crystal & space group & theory & remark & cell volume per atom [A^3/atom] & expt. \\
\hline
ordered GeTe0.5Se0.5 & No. 26 & rev-vdW-DF2 & - & 26.0 & - \\
Cd2SSe & R3m & PET-MAD-S 1.6 (machine-learned potential) & - & 27.0 & - \\
Co2Mo2TiSi3 & No. 63 & DFT-PBE & - & 13.2 & - \\
monoclinic NaOH & No. 11 & DFT-r2SCAN & doubtful & 10.4 & volume 10.98 Å³/atom (diffraction) \\
MgZn3Se4 & Pm-3m & DFT-PBE & - & 19.8 & - \\
ordered Sc0.6Al0.1Ga0.3N & No. 38 & DFT-PBE & - & 10.8 & - \\
AlAgCu4 & No. 6 & DFT-PBE & - & 13.4 & - \\
RuOsB4 & No. 25 & PET-OMat-S (machine-learned potential) & - & 9.2 & - \\